We ran MACE-MPA-0 (machine-learned potential) on DyGaO3 in R3c (remark: without LO-TO splitting) and found that its top optical phonon is 643 cm-1.
We ran GW (G0W0@PBEsol) on CdSnO3 (cadmium metastannate) in R32 (+2.25% uniaxial strain along [1-100]) and found that its calculated band gap is 1.33 eV. When unstrained CdSnO3 (Pnma) is measured, the optical gap is 3.0 eV (at an unstated temperature).